Calculated properties

Zr₄S₅Se₂Te in P3m1 / GFN1-xTB (tight binding) (remark: doubtful: it relaxed to a cell whose proportions differ from the given one's by over 8%) / density of states within about 0.4 eV of the Fermi level 0.882 states/eV per atom
Cu₃Al₂GaSe₆ (copper aluminum gallium selenide) in C2, in the Cu₃Al₂InSe₆ lattice / r2SCAN+D3(BJ)-ATM (remark: doubtful: the cells may differ in a second way, such as a distortion that only some of them made, so their differences needn't come from the stated change) / theoretical band gap 1.00 eV
intermetallic Zr₈Cu₂GaPd in P422 / PET-OMat-S (machine-learned potential) / formation energy -0.29 eV/atom
SrAu₂GeO₄ in I222, -2% strain applied along the [010] axis / HSE06 / longest distance from Au to its first shell of neighbours 2.058 Å / mean transverse strain 0.582 %
Pd2CuSn4 in R-3m, +1% biaxial strain in the (11-20) plane / PET-MAD-S 1.6 (machine-learned potential) / volume 21.0 Å³/atom
intermetallic NbCoSn in P6̄2m / SevenNet-0 (machine-learned potential) (remark: doubtful: it relaxed to a cell whose proportions differ from the given one's by over 8%) / volume 16.4 Å³/atom [experiment: NbCoSn (F-43m): volume 17.57 Å³/atom (diffraction)]
intermetallic TiNi₂ in Immm, in the VNi₂ lattice / PBEsol / density of states within about 0.2 eV of the Fermi level 0.736 states/eV per atom / mean Fermi velocity 3.627 10⁵ m/s
intermetallic RuSn₂ in Fm3̄m / rSCAN / theoretical band gap 0.00 eV
MgZr2Pt4Zn in R3m, R3m order with 50% unlike pairs / r2SCAN+SOC / density of states within about 0.4 eV of the Fermi level 0.493 states/eV per atom
intermetallic TiPt₇ in I4/mmm, (001)-plane biaxial strain: +0.5% / PBEsol / volume 14.9 Å³/atom
intermetallic Er₂Pt₂In in P4/mbm / SevenNet-0 (machine-learned potential) / volume 21.9 Å³/atom
Nb₂Br₇Cl in Cm / rVV10 / electron effective mass 1.77 m_e
SiH₄ in C2/c, at 6 gigapascals / rev-vdW-DF2 (remark: doubtful: two programs disagree under rev-vdW-DF2) / volume 8.3 Å³/atom
Al2Ga4SbPAs4 in Cm / MACE-MPA-0 (machine-learned potential) (remark: without LO-TO splitting) / highest zone-center phonon 385 cm-1
UPt₄B (uranium platinum boride) in P6/mmm, (112̄0)-plane biaxial strain: +0.5% / HSE06 / volume 16.2 Å³/atom
Pb₄S₂SeTe in P3m1 / r2SCAN / lowest optical phonon at the zone centre (negative if imaginary) 21.45 cm⁻¹
Lu₂Mn₂O₃Se₂ in I4/mmm / r2SCAN (remark: not the ground state; doubtful) / volume 16.4 Å³/atom
V₂O₅ (vanadium oxide) in Pnma / HSE06 / onset of strong absorption (10 per μm) 3.920 eV / reflectance at 589 nm 15.46 % / refractive index at 589 nm 2.296 / extinction coefficient at 589 nm 0.000 / refractive index at 193 nm 2.162 / extinction coefficient at 193 nm 1.167 [experiment: V2O5 (Pmmn): refractive index 2.42]
Ag₂Al₂SeS₃ in C2 / HSEsol / theoretical band gap 2.85 eV
Cs2MnF5 in P4/mmm, +1.5% biaxial strain in the (001) plane, other dimensions held / PET-OMat-S (machine-learned potential) (remark: not the ground state) / energy relative to the unstrained cell 1.191 meV/atom / mean in-plane stress, positive in tension 0.537 GPa
Pb4SSeTe2 in Imm2 / PET-OMAD-S (machine-learned potential) / formation energy -0.42 eV/atom
BaLa₂O₄ (barium lanthanum oxide) in Fd3̄m / MACE-MPA-0 (machine-learned potential) / lowest optical phonon at the zone centre (negative if imaginary) 67.91 cm⁻¹
PbHfSiO₅ in C2/c, in the CaHfSiO₅ lattice / r2SCAN / electron effective mass 1.15 m_e
Ti2FePd9 in P4/mmm / PBEsol / density of states within about 0.4 eV of the Fermi level 0.623 states/eV per atom / spin polarisation near the Fermi level -26.71 % / largest spin moment on one atom 3.424 μB